Simulation summary

When ordered TaSi1.5Ge0.5C2 (I-4m2, no. 119) (-3% isotropic strain within the (110) plane) is calculated with PET-OMat-S (machine-learned potential) (remark: without LO-TO splitting), the maximum zone-center phonon frequency (no LO-TO splitting) is 741 1/cm.

In the lab, Ba1 O3 Os1 (Pm-3m) at ambient pressure shows a band gap of 0 eV (a metal, no gap). When Ba1 O3 Os1 (Pm-3m, no. 221) (under 12 GPa pressure) is calculated with HSE06, the calculated E_g is 0.00 eV.